crystal & symmetry & case & theory & remark & result & lab value \\
\hline
chromium niobate & I4̄m2, No. 119 & +1% (110) biaxial strain, out-of-plane dimension fixed & DFT (r2SCAN) & - & net magnetization 0.50 μ_B/atom & - \\
PtPdSi & F4̄3m, No. 216 & - & SevenNet-l3i5 (machine-learned potential) & - & VRH shear modulus G 36.58 GPa; modulus of elasticity (Hill average) 103.6 GPa; C11 265.5 GPa; C12 175.8 GPa; C44 31.90 GPa; Poisson's ratio (Hill) 0.416 & - \\
rhombohedral bismuth ferrite & R3c, No. 161 & under 7.5 GPa pressure & DFT-PBE & - & volume change -6.409 % & - \\
CSi3 & P3m1 & -2.4% uniaxial strain along [0001] & DFT-PBEsol & - & average lateral strain 1.046 % & - \\
VSn₂NbTe₈ & P2/m, No. 10 & - & DFT (LDA) & - & net magnetization 0.13 μ_B/atom & - \\
cubic PbMoO₃ & - & - & DFT-PBEsol & - & enthalpy of formation -1.61 eV atom⁻¹ & - \\
SiSSe & P3m1, No. 156 & - & DFT (LDA) & - & average high-frequency dielectric constant 8.991; polarization-averaged long-wavelength refractive index 2.999 & - \\
TiPt2S2Se4 & - & sheet & SCAN & doubtful & ionization potential 5.82 eV & - \\
B₃N₂As & Imm2, No. 44 & - & PET-MAD-S 1.6 (machine-learned potential) & - & enthalpy of formation -0.30 eV atom⁻¹ & - \\
InCuTa₂O₆ & R32, No. 155 & at the lattice parameters of LiCuTa₂O₆ & DFT-PBEsol & - & calculated band gap 0.00 eV & - \\
TaNbN₂ & P3m1, No. 156 & - & PET-MAD-S 1.6 (machine-learned potential) & - & atomic volume 13.0 Å^3/atom & - \\
Ba₂SbVO₆ & Pm, No. 6 & - & DFT-PBEsol & - & atomic volume 17.5 Å^3/atom & - \\
Bi₂Se & P3̄m1, No. 164 & - & DFT (LDA) & - & mean density of states in a window of roughly ±0.4 eV centred on E_F 0.499 states/eV per atom & - \\
Nb & Im-3m & - & PBE+SOC & - & mean density of states in a window of roughly ±0.2 eV centred on E_F 1.551 states/eV per atom; Fermi velocity averaged over the Fermi surface 5.488 10⁵ m/s & - \\
InAg₇O₄ & R3̄m, No. 166 & - & DFT (r2SCAN) & doubtful & enthalpy of formation -0.24 eV atom⁻¹ & - \\
WC-type HfS & P-6m2 & - & DFT-PBE & - & VRH shear modulus G 94.94 GPa; modulus of elasticity (Hill average) 236.2 GPa; C11 237.4 GPa; C12 96.24 GPa; C13 110.2 GPa; C33 283.9 GPa & - \\
sodium orthoplumbate & P1̄, No. 2 & at the lattice parameters of Na₄SnO₄ & DFT-PBE & - & calculated band gap 1.42 eV & - \\
NaLaZr₂O₆ & Pmm2, No. 25 & - & DFT (r2SCAN) & doubtful & harmonic average of the effective mass of holes over crystal directions 1.820 mₑ & - \\
aluminum phosphate & I4̄, No. 82 & ε_biax = -1% in the (001) plane & DFT-PBEsol & - & lowest zone-centre optic mode frequency (negative when imaginary) 122.6 cm⁻¹; average high-frequency dielectric constant 2.189; polarization-averaged long-wavelength refractive index 1.479; extraordinary minus ordinary refractive index 0.006 & unstrained AlPO4 (P3221): electronic permittivity = 2.35 (along c, optical value quoted from Weber's handbook); unstrained AlPO4 (berlinite, P3121): refractive index = 1.524 (at 589 nm) \\
In₂YAlN₄ & Cm, No. 8 & - & LAK & - & calculated band gap 1.29 eV & - \\
AlB2-type chromium diboride & P6/mmm, No. 191 & under 8 GPa pressure & AM05 & - & calculated band gap 0.00 eV & CrB2 (P6/mmm) at ambient pressure: band gap = 0 eV (a metal, no gap) \\
Ca₂BiNbO₆ & P4/mmm, No. 123 & - & optB86b-vdW & doubtful: it includes the strain energy of another functional's geometry & enthalpy of formation -2.27 eV atom⁻¹ & - \\
ZrSi₅C₂Ge₄ & Cm, No. 8 & - & DFT-PBE & - & enthalpy of formation 0.14 eV atom⁻¹ & - \\
Hf₃VCN₃ & Amm2, No. 38 & AFM, alternating (100) planes & optB88-vdW & doubtful: it includes the strain energy of another functional's geometry & energy relative to the ferromagnetically initialized configuration 32.24 meV per V atom & - \\